{"formula": "(10-10) CdZn2S2Se surface", "sg": "P63mc, No. 186", "case": "6.8 Å slab", "xc": "r2SCAN", "computed energy band gap [eV]": 2.25}
{"formula": "Sr3SSe2", "sg": "P-3m1, No. 164", "xc": "r2SCAN+D3(BJ)-ATM", "cell volume per atom [Å3/atom]": 29.3}
{"formula": "(0 1 0) Rb2CdZn2S4 surface", "sg": "C2/m, No. 12", "case": "5.8 Å slab", "xc": "PET-OMat-S+D3(BJ) (machine-learned potential)", "specific surface energy [J m⁻²]": 0.68}
{"formula": "CuAgHPS4", "sg": "P1", "xc": "r2SCAN", "average distance from Cu to its 4 nearest neighbors [angstrom]": 2.303}
{"formula": "(1 0 0) Tl2PtCl5Br surface", "sg": "I4mm, No. 107", "case": "10.4 Å slab", "xc": "LDA", "electron affinity χ [eV]": 5.48}
{"formula": "Zr6RuTeSe", "sg": "P-6", "xc": "PBEsol", "ΔEf [eV/atom]": -0.71}
{"formula": "SrHfO3", "sg": "Pnma", "case": "Ca substituting for Hf, 1 in 8", "xc": "HSE06", "computed largest Eg near the Fermi energy [eV]": 3.899, "total spin moment per cell [Bohr magnetons]": 2, "maximum local spin moment [Bohr magnetons]": 0.575, "experiment": "SrHfO3 (Pnma): band gap 6.1 eV (film, spectroscopic ellipsometry)"}
{"formula": "(10-10) HfRhGe surface", "sg": "P-62m, No. 189", "case": "17.0 Å slab", "xc": "HSE06", "density of electronic states g(E) within roughly 0.2 eV on either side of the Fermi level [states/eV per atom]": 0.434}
{"formula": "Rh2CoAl", "sg": "P3m1", "case": "(11-20) surface, 6.7 Å film", "xc": "r2SCAN", "specific surface energy [J m⁻²]": 2.12}
{"formula": "(0 1 0) LaScNiS3 surface", "sg": "P21/m, No. 11", "case": "3.7 Å slab", "xc": "r2SCAN+rVV10", "electron affinity χ [eV]": 3.12}
{"formula": "Co3CuO", "sg": "Pm-3m, No. 221", "xc": "r2SCAN-L", "density of electronic states g(E) within roughly 0.4 eV on either side of the Fermi level [states/eV per atom]": 1.067, "spin polarization near EF [%]": -86.20, "maximum local spin moment [Bohr magnetons]": 1.336}
{"formula": "Ta2Al", "sg": "I4/mcm", "case": "(101) surface, 17.8 Å film", "xc": "HSE06", "WF [eV]": 4.16}
{"formula": "V2WB6", "sg": "P6/mmm", "case": "neutral W-on-V antisite, 27-atom cell, from the pure elements", "xc": "SevenNet-0 (machine-learned potential)", "E_f [eV]": 1.49}
{"formula": "(1 1 0) InGa2Al2N5 surface", "sg": "I4mm, No. 107", "case": "8.6 Å slab", "xc": "r2SCAN+SOC", "remark": "doubtful: it includes the strain energy of another functional's geometry", "specific surface energy [J m⁻²]": 0.79}
{"formula": "MgSn3O4", "case": "V_Mg (q = 0) center in a sheet, 32 atoms per supercell", "xc": "HSE06", "remark": "doubtful", "valence band maximum below the vacuum level [eV]": 5.76}
{"formula": "In3GaSe4", "sg": "Cm, No. 8", "case": "sheet, 2L", "xc": "HISS+SOC", "electron effective mass m* [m_e]": 0.17}